| crystal | symmetry | case | method | remark | result | experiment |
|---|---|---|---|---|---|---|
| Na2NiAlO4 | P-1, triclinic | - | r²SCAN+U | - | calculated band gap 0.77 eV | - |
| TmPt5 | F-43m, cubic | - | r²SCAN | - | energy of formation -0.68 eV per atom | - |
| K4ZnP2 | R-3m, rhombohedral | - | HSEsol | - | calculated band gap 1.60 eV | - |
| Al2Ti2O7 | C2/m | - | r²SCAN | - | energy of formation -3.26 eV per atom | - |
| GdFeB4 | Pbam, orthorhombic | - | r²SCAN | the magnetic order is undecided | net moment 0.91 μB per atom | - |
| SmPtP | P-6m2 | - | r²SCAN | - | density 10.52 g/cm³; energy above competing phases -91 meV/atom; states at Fermi level 0.44 per eV per atom | - |
| ZrPtSi | Pnma | - | GGA-PBE | - | shear modulus 101 GPa; Young's modulus 255 GPa | - |
| NiAs-type palladium monotelluride | - | - | r²SCAN | - | volume 21.7 Å³ per atom | volume = 21.17 Å³/atom (diffraction) |
| Ta5Co3B | P6_3/mcm, hexagonal | - | GGA-PBE | - | calculated band gap 0.00 eV | - |
| La2OCl4 | P2_1/m, monoclinic | spin polarisation off | r²SCAN+rVV10 | - | calculated least direct gap 3.69 eV | - |
| SnO(OH)2 | Cm | - | HSE | - | calculated least direct gap 4.70 eV | - |
| calcite lutetium borate | R-3c, rhombohedral | temperature: 1200 | PET-MAD corrected by r²SCAN, by classical dynamics at 300 K | - | linear thermal expansion at 300 K in dynamics under a potential corrected by DFT 5.2 10⁻⁶/K | - |
| PbNbS2 | P6_3/mmc, hexagonal | - | r²SCAN+rVV10 | - | density 6.97 g/cm³; energy above competing phases -32 meV/atom; cohesive energy 5.07 eV/atom; states at Fermi level 0.27 per eV per atom | - |
| Sc4P3 | R-3m | - | r²SCAN+rVV10 | - | density 3.22 g/cm³; energy above competing phases 78 meV/atom; cohesive energy 5.37 eV/atom; states at Fermi level 0.31 per eV per atom | - |
| Ba3As4O12Br2 | P-3 | - | r²SCAN+rVV10 | - | calculated band gap 3.81 eV | - |
| Cs2PbHgTe4 | I-42m, tetragonal | - | r²SCAN+rVV10 | - | net moment 0.00 μB per atom | - |
| natroxalate (sodium oxalate) | - | - | HSE | - | static permittivity 5.8 | - |
| Fe2O(AsO4) | C2/c, monoclinic | - | r²SCAN+U | - | largest atomic moment 3.95 μB; magnetisation 0.00 T; lead of parallel spins over the best other order -56 meV per magnetic atom | - |
| cubic cesium lead bromide | - | - | an optimally tuned hybrid (PBE-based) | - | tuned share of exact exchange at short range 44.1 %; spread of the Wannier function that it's tuned on 1.89 Å² | - |
| BaSrTe2 | Fm-3m, cubic | - | GGA-PBE | - | net moment 0.00 μB per atom | - |
| ThOsPtSi2 | P4/nmm, tetragonal | - | r²SCAN | - | net moment 0.00 μB per atom | - |
| Sr3Ru2Tc2O12 | P-4, tetragonal | - | r²SCAN | - | energy of formation -2.04 eV per atom | - |
| tantalum pentafluoride (TaF5) | I4/mmm, tetragonal | - | r²SCAN+rVV10 | - | energy above competing phases 109 meV/atom | - |
| Ca2LaAg2 | P4/mbm, tetragonal | - | r²SCAN | - | energy of formation -0.22 eV per atom | - |
| cobalt ferrite (CoFe2O4) | Imma, orthorhombic | - | HSE | - | net moment 0.43 μB per atom | CoFe2O4 (inverse spinel, Fd-3m): saturation moment per atom = 0.529 μB (extrapolated to 0 K) |
| A15 Nb3Pb | Pm-3n, cubic | - | r²SCAN | - | density 10.52 g/cm³; cohesive energy 5.50 eV/atom; states at Fermi level 1.49 per eV per atom | - |
| MnOsF6 | R-3, rhombohedral | - | r²SCAN+U | - | energy of formation -2.29 eV per atom | - |
| Be(HCO2)2 | I-42d, tetragonal | - | GGA-PBE | - | energy of formation -1.29 eV per atom | - |
| Ti2VH6 | I4/mmm, tetragonal | - | GGA-PBE | - | bulk modulus 152 GPa | - |
| NaCdP | P6_3/mmc, hexagonal | - | r²SCAN | - | bulk modulus 36 GPa | - |
| HfSnO4 | P2/c, monoclinic | - | r²SCAN | - | density 8.27 g/cm³; energy above competing phases 29 meV/atom; cohesive energy 6.30 eV/atom | - |
| epsilon-FeSi-type nickel monosilicide | - | - | r²SCAN | - | density 6.48 g/cm³; energy above competing phases 108 meV/atom; cohesive energy 5.03 eV/atom; states at Fermi level 0.30 per eV per atom | NiSi (B31 (MnP type), Pnma): density = 5.86 g/cm³ |